DFT results

r²SCAN+U+rVV10 predicts that Na11Mn2I4Cl11 (space group I-4m2) has a volume of 26 Å³ per atom. r²SCAN+U gives monoclinic Hg2V3F12 (space group C2/m, monoclinic) (remark: the magnetic order is undecided) a net magnetic moment of 0.3 μB per atom. r2SCAN predicts that tetragonal CaLaBi (space group I4/mmm, tetragonal) has a volume of 34 Å³ per atom. r²SCAN+rVV10 gives Na2CdGeSe4 (space group Pc) a volume of 28 Å³ per atom. r2SCAN predicts that LuAgCd (space group P-62m) has a volume of 22 Å³ per atom. r²SCAN+rVV10 gives orthorhombic SBr2 (space group Aea2, orthorhombic) a volume of 32 Å³ per atom. When Tl2PbGeS4 (P21/c) is measured, the volume is 26.58 Å³/atom (diffraction). r²SCAN+rVV10 gives monoclinic Tl2PbGeS4 (space group Cc, monoclinic) a volume of 27 Å³ per atom. a learned potential predicts that orthorhombic Cs2NiAs2 (space group Cmcm, orthorhombic) has a height above the crystal of the lowest other structure that a search finds, as a learned potential alone relaxes both of 48 meV per atom. r²SCAN+rVV10 predicts that tetragonal KHg2Cl3 (space group P4/nmm, tetragonal) has a net magnetic moment of 0.0 μB per atom. r2SCAN gives monoclinic Cs2Zn3N2S (space group C2, monoclinic) a volume of 23 Å³ per atom. PBE predicts that SnTa2O6 (space group C2/c) has a calculated least direct gap of 2.39 eV. r²SCAN+rVV10 predicts that rhombohedral ordered PbSe0.5S0.5 (space group R-3m, rhombohedral) has a net magnetic moment of 0.0 μB per atom. r2SCAN predicts that TiCrBeB2 (space group P42/mnm) (no spin) has a bulk modulus of 229 GPa. rev-vdW-DF2 gives orthorhombic ThTe3 (space group Cmcm, orthorhombic) a volume of 32 Å³ per atom. PBE predicts that La2Mn2I (space group P4/mbm) has a largest atomic moment of 3.00 μB, a magnetisation of 0.49 T, a size of the spin polarisation at Fermi level of 49 % and a lead of parallel spins over the best other order of 33 meV per magnetic atom. As measured, RbCoCl3 (phase not stated) has a Néel temperature of 28 K (upper transition, to partly ordered 3D phase). r²SCAN+U fit to orders, Monte Carlo predicts that cubic RbCoCl3 (space group Pm-3m, cubic) has a Néel temperature by the fit to orders of 192 K.